First-principles data

tungsten sulfoselenide [C2/m, monoclinic], two-dimensional (2D) nanosheet, thickness of 2 layers
functional: GGA-PBE
ionization energy: 5.01 eV

3C-silicon carbide [F-43m, cubic], (110) surface plane, film thickness: 7.7 Å, termination: H
functional: PBE+D3(BJ)
electron affinity: 3.03 eV

cubic Laves phase HfZn2
functional: GGA-PBEsol
remark: doubtful
density of states within about 0.4 eV of the Fermi level: 0.905 states/eV per atom

niobium dioxide [I41/a, tetragonal]
functional: GGA-PBEsol
lattice constant a: 9.610 Å
lattice constant c: 5.991 Å

cesium tetrachloromercurate [P21, monoclinic]
functional: GGA-PBEsol
volume: 35.4 Å³ per atom
experiment: Cs2HgCl4 (Pnma): volume = 35.14 Å³/atom (diffraction)

thiospinel LiS4Ti2, neutral titanium monovacancy (V_Ti), 28-atom supercell
functional: rVV10
density of states within about 0.4 eV of the Fermi level: 0.128 states/eV per atom

MoPdSe6Ti [Cm, monoclinic], two-dimensional (2D) nanosheet, 1L
functional: r2SCAN+rVV10
remark: doubtful
work function: 5.39 eV

CoLa2Ni [R3m, rhombohedral], (11-20) surface plane, 8.1 Å slab
functional: GGA-PBEsol
remark: doubtful: it includes the strain energy of another functional's geometry
surface energy: 1.21 J/m²

InAlAsSb [P3m1], (11-20) surface, 8.6 Å film
functional: GGA-PBEsol
electron affinity: 3.92 eV

AsGaInN [P3m1, trigonal], (11-20) surface plane, 3.6 Å slab
functional: r2SCAN+D3(BJ)
electron affinity: 3.72 eV

GeSeSn2Te2 [P21/m, monoclinic], (010) surface plane, 6.5 Å slab
functional: GGA-PBE
ionization energy: 4.64 eV

AuPdSn8 [C222, orthorhombic]
functional: MACE-MPA-0 (machine-learned potential)
lowest optical phonon at the zone centre (negative if imaginary): 27.57 cm⁻¹

SnGe2Si3C6 [P-62m]
functional: rVV10
electron effective mass: 0.46 electron masses

SnSi5C6 [P3m1], neutral C vacancy (site 2 of 6), 48-atom cell, from the pure elements
functional: vdW-DF
remark: doubtful: it includes the strain energy of another functional's geometry
formation energy: 4.05 eV

AlAs3GaIn [C2221, orthorhombic]
functional: PET-MAD-S 1.6 (machine-learned potential)
volume: 24.6 Å³ per atom

BiLaSr [I4/mmm, tetragonal]
functional: PET-OMat-S (machine-learned potential)
formation energy: -0.74 eV per atom